DFT results

| compound | space group | system | measured | method | remark | calculated band gap [eV] |
|---|---|---|---|---|---|---|
| Zr<sub>2</sub>SSe<sub>3</sub> | P-3m1 | P-3m1 order with 25% unlike pairs | - | DFT-HSE06 | - | 0.9 |
| sulphur | P3<sub>1</sub>21 | - | S (native sulfur, Fddd): band gap = 2.6 eV (approximate) | HSE06@PBE | - | 2.7 |
| lanthanum lutetium oxide | P3m1 | +1.6% biaxial strain in the (0001) plane, other dimensions held | LaLuO3 (Pnma): optical gap = 5.6 eV (at an unstated temperature, on a single crystal) | DFT-HSE06 | - | 5.7 |
| Ta2Si | I4/mcm | +3% biaxial strain in the (100) plane | unstrained Ta2Si (I4/mcm): band gap = 0 eV (metallic, no gap) | DFT-PBEsol | - | 0.0 |
| BiSbTe<sub>3</sub> | R3m | - | - | PBE+D3(BJ) | doubtful: the gap is so narrow that the bands may be crossed or inverted | 0.1 |
| SnSiO<sub>4</sub> | Cmmm | +1% biaxial strain in the (010) plane | - | GW (G0W0@PBE) | - | 3.8 |
| AlGaCO | R3m | at 20 GPa | - | HSE06+SOC | doubtful: so small a gap may close between the k-points | 0.1 |
| strontium lead tin oxide (SrPbSn<sub>2</sub>O<sub>6</sub>) | P4/mmm | - | - | DFT (LDA) | - | 1.0 |